{"compound": "geikielite (MgTiO3)", "space_group": "R-3", "system": "on the r2SCAN structure", "measured": "band gap = 3.7 eV (298 K)", "method": "CAM-B3LYP", "calculated band gap [eV]": 8.48}
{"compound": "1T-SnSe2", "space_group": "P-3m1", "measured": "band gap = 1.2 eV (300 K, optical absorption)", "method": "PBEsol", "calculated band gap [eV]": 0.46}
{"compound": "orthorhombic strontium zirconium oxide", "space_group": "Pnma, No. 62", "method": "r²SCAN+D4", "calculated band gap [eV]": 4.30}
{"compound": "AsSeI", "space_group": "P2_1/c, No. 14", "method": "rVV10", "calculated band gap [eV]": 0.97}
{"compound": "PtS", "space_group": "P42/mmc", "system": "on the r2SCAN structure", "measured": "band gap = 0.64 eV (tetragonal, B17, polycrystal, thermal gap, p-type)", "method": "B3LYP", "calculated band gap [eV]": 2.03}
{"compound": "potassium nonahydridorhenate(VII)", "space_group": "P-62m, No. 189", "system": "on the r2SCAN structure", "method": "r²SCANh", "calculated band gap [eV]": 6.36}
{"compound": "BIBO (BiBO)", "system": "on the r2SCAN structure", "measured": "band gap = 4.55 eV (single crystal)", "method": "G0W0@r²SCAN", "calculated band gap [eV]": 6.38}
{"compound": "Hg3AsS4Br", "space_group": "P63mc", "measured": "band gap = 2.43 eV (optical absorption)", "method": "OFR2", "calculated band gap [eV]": 1.56}
{"compound": "o-silicon phosphide", "system": "on the r2SCAN+rVV10 structure", "measured": "band gap = 1.71 eV", "method": "DD-r²SCANH", "calculated band gap [eV]": 2.01}
{"compound": "tetragonal strontium dicarbide", "space_group": "I4/mmm, No. 139", "method": "PBE+D3", "calculated band gap [eV]": 1.60}
{"compound": "Ca2Ge", "space_group": "Pnma", "method": "rVV10", "calculated band gap [eV]": 0.28}
{"compound": "alpha-strontium orthophosphate", "method": "HSE06", "calculated band gap [eV]": 7.40}
{"compound": "potassium lead chloride", "space_group": "P2_1/c, No. 14", "system": "on the r2SCAN+rVV10 structure", "measured": "band gap = 4.79 eV (monoclinic)", "method": "G0W0@PBE", "remark": "it relaxed far from the starting structure", "calculated band gap [eV]": 5.34}
{"compound": "chromium monosulfide", "space_group": "C2/c, No. 15", "method": "B3LYP", "calculated band gap [eV]": 2.61}
{"compound": "Sr4V2O4(Se2O5)(SeO3)4", "space_group": "Fdd2, No. 43", "system": "on the r2SCAN structure", "measured": "band gap = 2.66 eV (powder, UV-vis diffuse reflectance)", "method": "HSE06", "calculated band gap [eV]": 4.15}
{"compound": "CsLu7S11", "space_group": "Cmce", "method": "PBE", "calculated band gap [eV]": 1.92}
{"compound": "neodymium sesquitelluride", "space_group": "Pnma, No. 62", "measured": "Nd2Te3 (phase not stated): band gap = 0.8 eV", "method": "vdW-DF3-opt2", "remark": "4f levels left out", "calculated band gap [eV]": 0.00}
{"compound": "K2Mn(SO4)2·2H2O", "space_group": "P-1, No. 2", "system": "on the r2SCAN+U structure", "method": "HSE06", "calculated band gap [eV]": 5.90}
{"compound": "CsSmCdSe3", "space_group": "Cmcm", "system": "on the r2SCAN+rVV10 structure", "measured": "band gap = 2.47 eV (single crystal, (010) face)", "method": "CAM-B3LYP", "remark": "4f levels left out", "calculated band gap [eV]": 5.62}
{"compound": "Cs2AgBiBr6", "space_group": "Fm-3m", "measured": "band gap = 2.19 eV (elpasolite (double perovskite), powder, indirect)", "method": "HSEsol", "calculated band gap [eV]": 1.98}
{"compound": "α-beryllium hydride", "space_group": "Ibam, No. 72", "method": "HSE06+D3", "calculated band gap [eV]": 6.45}
{"compound": "calcium metaniobate", "space_group": "Pbcn, No. 60", "system": "on the r2SCAN structure", "method": "DD-RSH-CAM with spin-orbit coupling", "calculated band gap [eV]": 6.58}
{"compound": "BaCuSeF", "space_group": "P4/nmm, No. 129", "measured": "band gap = 3.0 eV (P4/nmm, 298 K, bulk, undoped)", "method": "HSE06+D3", "calculated band gap [eV]": 2.53}
{"compound": "half-Heusler yttrium platinum antimonide", "system": "on the r2SCAN structure", "measured": "band gap = 0.16 eV (high-temperature resistivity)", "method": "HSE06 with spin-orbit coupling", "calculated band gap [eV]": 0.57}
{"compound": "α-zinc phosphide", "measured": "band gap = 1.5 eV", "method": "RPBE", "calculated band gap [eV]": 0.40}
{"compound": "cubic cesium trichlorostannate", "space_group": "Pm-3m, No. 221", "system": "on the r2SCAN+rVV10 structure", "measured": "optical gap = 2.83 eV (at room temperature, by diffuse reflectance, on a powder)", "method": "G0W0@r²SCAN, plus r²SCAN's shift by spin-orbit coupling", "calculated band gap [eV]": 1.52}
{"compound": "filled skutterudite CeFe4P12", "system": "on the r2SCAN structure", "measured": "optical gap = 0.23 eV (filled skutterudite, optical)", "method": "HISS", "calculated band gap [eV]": 1.11}
{"compound": "SrHI3O9", "space_group": "P21/c", "system": "on the r2SCAN structure", "method": "TASK", "calculated band gap [eV]": 4.24}
{"compound": "La4FeSb2Se10", "space_group": "Pbcm, No. 57", "method": "B3LYP", "calculated band gap [eV]": 2.27}
{"compound": "BaV2O6·H2O", "space_group": "P2_12_12_1, No. 19", "method": "HSE06", "calculated band gap [eV]": 4.89}
{"compound": "tetragonal yttrium orthophosphate", "system": "on the r2SCAN structure", "measured": "optical gap = 8.55 eV (powder, 7 K, exciton peak in VUV luminescence excitation spectrum)", "method": "HSE06", "calculated band gap [eV]": 7.81}
{"compound": "Na3VB6O13", "space_group": "P2_12_12_1, No. 19", "method": "r²SCAN0", "calculated band gap [eV]": 6.44}